Crystal & Space group & System & Method & Remark & Result & experiment \\
\hline
Ga3InPAs3 & Pmm2 & - & HSE06 & - & calculated widest gap near the Fermi level 1.291 eV; calculated gap between filled and empty levels 1.291 eV & - \\
zircon VScO4 & - & - & EV93 & - & calculated widest gap near the Fermi level 2.896 eV; calculated gap between filled and empty levels 2.896 eV & optical gap = 3.49 eV (77 K, lowest band of the luminescence excitation spectrum) \\
Ag2MgGeS4 & Pmn2_1 & silver-site lead (Pb_Ag), doped with 25% lead & HSE06 & - & calculated widest gap near the Fermi level 1.432 eV; calculated gap between filled and empty levels 0.000 eV & - \\
Sr3SiO5 & I4/mcm & strontium-site barium (Ba_Sr) (8-fold site), 1 out of 12 & GW (G0W0 from PBEsol) & - & calculated widest gap near the Fermi level 5.387 eV; calculated gap between filled and empty levels 5.387 eV & - \\
TiZr2Pb3O9 & P3m1 & neutral vacant zirconium site (Va_Zr) (site 2 of 2), periodic cell with 30 atoms & LDA & doubtful: the moment doesn't fit the electron count, so bands are partly filled on this k-mesh & calculated widest gap near the Fermi level 1.651 eV; calculated gap between filled and empty levels 0.000 eV & - \\
delafossite AlAgO2 & R-3m & - & r2SCAN+D3(BJ)-ATM & - & calculated widest gap near the Fermi level 1.880 eV; calculated gap between filled and empty levels 1.880 eV & band gap = 3.2 eV (3-layer polytype, powder, diffuse reflectance) \\
Ni2La2O5 & C2/c & nickel-site indium (In_Ni) (6-fold site), 1 out of 8 & HSE06 & doubtful & calculated widest gap near the Fermi level 1.188 eV; calculated gap between filled and empty levels 1.188 eV; net spin moment of the cell 5 μB; largest spin moment on one atom 1.694 μB & - \\
Zn6S5Se & C2 & - & DD-r2SCANH & - & calculated widest gap near the Fermi level 3.566 eV; calculated gap between filled and empty levels 3.566 eV & - \\
Ga7InP2As6 & Cmm2 & arsenic-site antimony (Sb_As) (site 3 of 3), 1 out of 12 & HSE06 & - & calculated widest gap near the Fermi level 1.279 eV; calculated gap between filled and empty levels 1.279 eV & - \\
hexagonal LiO & P63/mmc & - & vdW-DF-C09 & - & calculated widest gap near the Fermi level 2.358 eV; calculated gap between filled and empty levels 2.358 eV & optical gap = 3.0 eV (powder, 295 K, UV/Vis diffuse reflectance) \\
ZnS & P3m1 & zinc-site scandium (Sc_Zn) (site 1 of 8), 1 out of 24 & vdW-DF2 & doubtful: the moment doesn't fit the electron count, so bands are partly filled on this k-mesh & calculated widest gap near the Fermi level 2.054 eV; calculated gap between filled and empty levels 0.000 eV & undoped ZnS (sphalerite, F-43m): band gap = 3.6 eV (at Γ) \\
CaAsSe3 & P1 & arsenic-site sulfur (S_As) (site 1 of 2), 1 out of 6 & HSE06 & doubtful & calculated widest gap near the Fermi level 0.469 eV & - \\
SbP5 & Cm & - & HSE06+D3(BJ) & - & calculated widest gap near the Fermi level 0.215 eV; calculated gap between filled and empty levels 0.215 eV & - \\
Cs2H2SSe & P1 & - & DD-r2SCANH & - & calculated widest gap near the Fermi level 5.551 eV; calculated gap between filled and empty levels 5.551 eV & - \\
Ag2BC11F10 & Cm & middle pair & rVV10 & - & calculated widest gap near the Fermi level 2.087 eV; calculated gap between filled and empty levels 0.321 eV & - \\
tetragonal SiS2 & I-42d & silicon-site iron (Fe_Si), doped with 25% iron & r²SCAN & - & calculated widest gap near the Fermi level 1.741 eV; calculated gap between filled and empty levels 0.108 eV & - \\